Simulation summary

optB86b-vdW run on YCu2 intermetallic (Imma, orthorhombic) finished: bulk modulus = 90 GPa
vdW-DF2 run on inyoite (CaB3O3(OH)5·4H2O) finished: bulk modulus = 28 GPa
B3LYP run on corundum-type V2O3 (R-3c, rhombohedral) finished: bulk modulus = 214 GPa [measured: bulk modulus 175 GPa (karelianite, isothermal, high-pressure XRD)]
PBE+D3 run on Pb (Fm-3m) finished: bulk modulus = 45 GPa [measured: bulk modulus 46 GPa (fcc)]
r2SCAN meta-GGA run on CdSiP2 (I-42d, tetragonal) finished: bulk modulus = 83 GPa [measured: bulk modulus 97 GPa (chalcopyrite)]
r2SCAN+rVV10, Reuss's bound at 300 K run on B2 CsCl finished: bulk modulus = 18 GPa [measured: bulk modulus 18.27 GPa (cesium chloride, single crystal, from stiffness constants)]
DFT-LDA run on CrOCl (Pmmn) finished: bulk modulus = 48 GPa [measured: bulk modulus 29 GPa (orthorhombic FeOCl-type layered ambient phase, single crystal, single-crystal x-ray diffraction in diamond anvil cell)]
PBE+D3, under hydrostatic pressure run on chalcopyrite CuGaS2 finished: bulk modulus = 85 GPa [measured: bulk modulus 97 GPa (chalcopyrite)]
SCAN run on YAl2 intermetallic (Fd-3m, cubic) finished: bulk modulus = 84 GPa [measured: bulk modulus 80 GPa]
vdW-DF3-opt2 run on hercynite (FeAl2O4) finished: bulk modulus = 194 GPa [measured: bulk modulus 210.3 GPa (hercinite, adiabatic)]
RPA run on post-perovskite CaPtO3, with r2SCAN cell and atomic positions finished: bulk modulus = 177 GPa
revTPSS run on rock-salt MgS (Fm-3m) finished: bulk modulus = 77 GPa [measured: bulk modulus 78.9 GPa]
rev-vdW-DF2 run on orthorhombic NiSi (Pnma, orthorhombic) finished: bulk modulus = 169 GPa [measured: bulk modulus 165 GPa (powder, 300 K, synchrotron X-ray diffraction in a diamond anvil cell)]
PET-MAD, Reuss's bound at 300 K, on a structure that the potential relaxed and DFT didn't run on B1 LiCl finished: bulk modulus = 31 GPa [measured: bulk modulus 29.8 GPa (rocksalt, 293 K)]
HSEsol, Reuss's bound, as under hydrostatic pressure run on spinel NiCr2O4 (Fd-3m, cubic) finished: bulk modulus = 196 GPa [measured: NiCr2O4 (I41/amd): bulk modulus 183 GPa (powder, 300 K, synchrotron XRD in helium-loaded diamond-anvil cell)]
B3LYP run on helvine (Be3Mn4Si3O12S) finished: bulk modulus = 118 GPa [measured: bulk modulus 111 GPa (helvite, single crystal, single-crystal compression)]